With B3LYP, we obtain for rutile manganese(IV) oxide a calculated band gap Eg of 2.44 eV. In the lab, MnO2 (P42/mnm) shows a band gap of 0.26 eV (powder).
With an optimally tuned hybrid with spin-orbit coupling, we obtain for CaAs2O6 (P-31m) a calculated band gap Eg of 6.99 eV.
With r2SCAN+U+rVV10, we obtain for monoclinic MnCuO2 (No. 12) an atomic volume of 11.4 Å³ per atom. As measured, it has a volume of 11.38 Å³/atom (diffraction).
Calculations on trigonal Ge2Te3 (No. 162) with r2SCAN+rVV10 yield a calculated band gap Eg of 0.00 eV.
With PBEsol, we obtain for tetragonal Bi16Au12ScLa11 (No. 81) an atomic volume of 26.7 Å³ per atom.
Calculations on orthorhombic Hf4NaN5 (No. 71) with r2SCAN yield an atomic volume of 11.7 Å³ per atom.
With r2SCAN, we obtain for orthorhombic Rh3ZrGe2 (No. 26) a modulus of rigidity (G) of 53 GPa and a Young's modulus E of 146 GPa.
Calculations on a neutral O-site vacancy in triclinic VNb4Li3O12 (No. 1) with r2SCAN yield a total magnetic moment change ΔM upon vacancy formation of -0.07 Bohr magnetons.
With r2SCAN+rVV10, we obtain for a monoclinic Cr2Nb2C3(101) slab (No. 12) an electron work function of 3.90 eV.
Calculations on orthorhombic Ga12Zr36CO12 (No. 25) (treated as non-magnetic) with r2SCAN yield an atomic volume of 16.8 Å³ per atom.
With r2SCAN, we obtain for rhombohedral ZnRhSr2 (No. 160) a formation enthalpy of -0.37 eV/atom.
Calculations on triclinic Mg4Al3Os(HPO4)4(PO4)4·8H2O (No. 1) with r2SCAN yield a density of 2.85 g/cm^3, an energy relative to the most stable decomposition products of 42 meV per atom and a cohesive energy of the solid of 4.81 eV/atom.